K2TeBr6 (space group Fm-3m), at 2 GPa by GGA-PBEsol -> hole mass (harmonic mean over directions) 1.318 m_e
FeMoPBi (space group #156), shear strain of +3.38% between the [0001] and [1-100] directions by SCAN (remark: doubtful: it includes the strain energy of another functional's geometry) -> energy relative to the unstrained cell 5.645 meV/atom
ScAl5N6 (space group #146) by GGA-PBE -> energy of formation -1.41 eV/atom
hcp Ir by PET-OMat-S (machine-learned potential) -> volume 14.6 Å³/atom; vs lab value: Ir (Fm-3m): volume = 14.15 Å³/atom (diffraction)
Cs2SiSe3 (space group #12), shear strain of +5.4% between the [001] and [010] directions by PBEsol+D3(BJ) (remark: doubtful: the differences between the cells may be largely numerical noise or rounding) -> hole mass (harmonic mean over directions) 1.481 m_e
Sr2RuNbO6 (space group #123), -4.5% biaxial strain in (001), no Poisson relaxation by GGA-PBE (remark: doubtful) -> net moment 0.06 μB/atom
YTaO4 (space group C2/m) by GGA-PBEsol -> mean electron mass 1.07 m_e
LiBiBr4, 2D sheet, in-plane εxx = εyy = +0.5% by GGA-PBE -> mean electron mass 0.44 m_e
Mg3SSe2 (space group P3m1) by r²SCAN -> computed band gap 3.26 eV
BeMg2S2Se (space group #156) by MACE-MPA-0 (machine-learned potential) (remark: without LO-TO splitting) -> top optical phonon 553 cm-1
WTe2, 2D sheet, +0.8% in-plane uniaxial strain perpendicular to the shortest lattice vector by GGA-PBEsol -> ionization energy 4.77 eV
AlBP2 (space group #12), at a pressure of 8 GPa by optB88-vdW -> volume 13.8 Å³/atom
V3S4 (space group P63/m), +1.6% uniaxial strain along [11-20], other dimensions held by r²SCAN -> computed band gap 0.00 eV
ZrTi3O8 (space group P-4m2), -1.5% uniaxial strain along [001] by GFN1-xTB (tight binding) -> computed smallest direct gap 1.638 eV
MgCu2O4 (space group #88) by r²SCAN -> computed band gap 0.75 eV
Na2CaSnO4 (space group #12), biaxially strained by +0.8% in the (010) plane by LDA -> mean in-plane stress, positive in tension 1.459 GPa
ordered Mg0.125Zn0.875O (space group #8), uniaxial [100] strain of +3%, laterally clamped by rigid-ion Morse (force field) -> energy relative to the unstrained cell 5.730 meV/atom, uniaxial stress, positive in tension 5.247 GPa
PbZrO3 (space group #99) by GGA-PBEsol -> energy of formation -2.55 eV/atom
Pd3Nb2Se8 (space group #55), biaxially strained by +1% in the (001) plane by HSE06@PBE -> computed band gap 1.11 eV
TiV2MoN4 (space group P3m1), P3m1 order with 4% unlike pairs by TPSS -> density of states within about 0.4 eV of the Fermi level 0.416 states/eV per atom
Ag3Sb (space group #25), biaxially strained by +1% in the (001) plane by GGA-PBEsol -> density of states within about 0.2 eV of the Fermi level 0.275 states/eV per atom, mean in-plane stress, positive in tension 1.110 GPa
WMoS4 (space group P-6m2), -3% biaxial strain in the (0001) plane by GW (G₀W₀@LDA) -> computed band gap 1.36 eV; vs lab value: unstrained WMoS4 (alloy, P63/mmc): band gap = 1.4 eV (photoluminescence at ambient conditions)
Sr2CP2Cl2 (space group #12) by PW91 (remark: doubtful) -> mean electron mass 3.64 m_e
cubic double perovskite Sr2AlSbO6 by GGA-PBEsol -> mean electron mass 0.30 m_e